{"formula": "orthorhombic ordered LuGaPSb0.5As0.5", "sg": "Pmm2, no. 25", "xc": "GGA-PBE", "density of states within about 0.2 eV of the Fermi level [states/eV per atom]": 0.159}
{"formula": "tetragonal C3 Nb1 Ta1 Ti1", "sg": "I4mm, no. 107", "case": "-1.6% (001) biaxial strain", "xc": "DFT-LDA", "density of states within about 0.2 eV of the Fermi level [states/eV per atom]": 0.320, "energy relative to the unstrained cell [meV/atom]": 14.44, "mean in-plane stress, positive in tension [GPa]": -14.09}
{"formula": "TaNb4N5", "sg": "Cm", "case": "+3% biaxial strain in the (001) plane, other dimensions held", "xc": "rev-vdW-DF2", "density of states within about 0.2 eV of the Fermi level [states/eV per atom]": 0.093}
{"formula": "trigonal ordered CoNiSi0.5Ge0.5", "sg": "P3m1, no. 156", "case": "P = 2.5 GPa", "xc": "r2SCAN meta-GGA", "density of states within about 0.2 eV of the Fermi level [states/eV per atom]": 0.504, "spin polarisation near the Fermi level [%]": -5.30, "largest spin moment on one atom [μB]": 1.062}
{"formula": "Mo2P", "sg": "I41/amd", "xc": "LAK", "density of states within about 0.2 eV of the Fermi level [states/eV per atom]": 1.271}
{"formula": "orthorhombic Hf1 O4 V1", "sg": "Cmmm, no. 65", "case": "+2.25% [001] uniaxial strain", "xc": "GGA-PBE", "density of states within about 0.2 eV of the Fermi level [states/eV per atom]": 0.447, "spin polarisation near the Fermi level [%]": 99.99, "largest spin moment on one atom [μB]": 1.000, "energy relative to the unstrained cell [meV/atom]": 4.635, "uniaxial stress, positive in tension [GPa]": 6.002}
{"formula": "tetragonal Ir2 Pd1", "sg": "I4/mmm, no. 139", "case": "under uniaxial strain of -3% in the [001] direction, other dimensions fixed", "xc": "GGA-PBE", "density of states within about 0.2 eV of the Fermi level [states/eV per atom]": 1.242, "energy relative to the unstrained cell [meV/atom]": 16.38, "uniaxial stress, positive in tension [GPa]": -12.57}
{"formula": "trigonal Sb2 Sr1 Zn2", "sg": "P-3m1, no. 164", "case": "+3% [11-20] uniaxial strain", "xc": "GGA-PBEsol", "remark": "doubtful", "density of states within about 0.2 eV of the Fermi level [states/eV per atom]": 0.060}
{"formula": "tetragonal Al1 Ru2 Ta1", "sg": "P4/mmm, no. 123", "case": "-0.75% [100] uniaxial strain", "xc": "GGA-PBE", "density of states within about 0.2 eV of the Fermi level [states/eV per atom]": 0.242, "mean Fermi velocity [10⁵ m/s]": 4.635, "energy relative to the unstrained cell [meV/atom]": 0.961, "uniaxial stress, positive in tension [GPa]": -2.533}
{"formula": "hcp Rb", "sg": "P63/mmc", "xc": "r²SCAN+D4", "density of states within about 0.2 eV of the Fermi level [states/eV per atom]": 0.824, "mean Fermi velocity [10⁵ m/s]": 7.976, "energy relative to the I41/amd structure [meV/atom]": -59.15}
{"formula": "rhombohedral Al1 As1 Bi1 Ga1", "sg": "R3m, no. 160", "case": "+1% (11-20) biaxial strain", "xc": "GGA-PBE", "density of states within about 0.2 eV of the Fermi level [states/eV per atom]": 0.102, "energy relative to the unstrained cell [meV/atom]": 1.509, "mean in-plane stress, positive in tension [GPa]": 0.877}
{"formula": "cubic Mo1 Ti1", "sg": "Pm-3m, no. 221", "xc": "GGA-PBEsol", "density of states within about 0.2 eV of the Fermi level [states/eV per atom]": 1.688, "mean Fermi velocity [10⁵ m/s]": 4.241, "energy relative to the Cmmm structure [meV/atom]": 45.51}
{"formula": "Pd2V2GeSi3", "sg": "Pm", "xc": "vdW-DF-cx", "remark": "doubtful", "density of states within about 0.2 eV of the Fermi level [states/eV per atom]": 0.334}
{"formula": "orthorhombic ordered Zr0.5Ti0.5WSi2", "sg": "Pmm2, no. 25", "case": "+1% (100) biaxial strain", "xc": "r2SCAN meta-GGA", "density of states within about 0.2 eV of the Fermi level [states/eV per atom]": 0.391}
{"formula": "MnCoPb", "sg": "F-43m", "xc": "GGA-PBE", "density of states within about 0.2 eV of the Fermi level [states/eV per atom]": 0.974, "mean Fermi velocity [10⁵ m/s]": 2.694, "spin polarisation near the Fermi level [%]": -53.21, "largest spin moment on one atom [μB]": 3.295}
{"formula": "Co", "sg": "Fm-3m", "experiment": "Co (cubic close-packed (fcc), nanocrystalline, Fm-3m): ordered moment 1.8 μB (film, 21.6 nm, for Co, 300 K, SQUID magnetometry)", "xc": "WC+SOC", "density of states within about 0.2 eV of the Fermi level [states/eV per atom]": 1.198, "mean Fermi velocity [10⁵ m/s]": 3.615, "largest spin moment on one atom [μB]": 1.715}
{"formula": "tetragonal Ni1 Ru2", "sg": "P4/nmm, no. 129", "xc": "GGA-PBEsol", "density of states within about 0.2 eV of the Fermi level [states/eV per atom]": 1.231}
{"formula": "monoclinic Mo1 P4 Ta1 W2", "sg": "Cm, no. 8", "xc": "GGA-PBEsol", "density of states within about 0.2 eV of the Fermi level [states/eV per atom]": 0.432}
{"formula": "tetragonal Nb3 Ru4 Ti1", "sg": "P4/mmm, no. 123", "case": "-3.6% (001) biaxial strain", "xc": "GGA-PBEsol", "density of states within about 0.2 eV of the Fermi level [states/eV per atom]": 1.014}
{"formula": "TiTa3Mo4", "sg": "Cmm2", "case": "+1% biaxial strain in the (010) plane", "xc": "GGA-PBEsol", "density of states within about 0.2 eV of the Fermi level [states/eV per atom]": 0.908, "energy relative to the unstrained cell [meV/atom]": 2.853, "mean in-plane stress, positive in tension [GPa]": 3.144}
{"formula": "trigonal Co2 Ni3 Pd1", "sg": "P3m1, no. 156", "case": "-4.5% (0001) biaxial strain", "xc": "DFT-LDA", "density of states within about 0.2 eV of the Fermi level [states/eV per atom]": 1.122, "spin polarisation near the Fermi level [%]": -68.15, "largest spin moment on one atom [μB]": 1.648}
{"formula": "orthorhombic Ca1 Hf1 Pt2", "sg": "Amm2, no. 38", "xc": "vdW-DF-C09", "density of states within about 0.2 eV of the Fermi level [states/eV per atom]": 0.505, "mean Fermi velocity [10⁵ m/s]": 4.549}
{"formula": "cubic Au1 Co1 Mo1 Ru1", "sg": "F-43m, no. 216", "case": "P = 2 GPa", "xc": "GGA-PBE", "remark": "doubtful", "density of states within about 0.2 eV of the Fermi level [states/eV per atom]": 1.374}
{"formula": "Ni4AgCuSn2", "sg": "R-3m", "case": "+0.8% biaxial strain in the (0001) plane", "xc": "DFT-LDA", "density of states within about 0.2 eV of the Fermi level [states/eV per atom]": 0.582}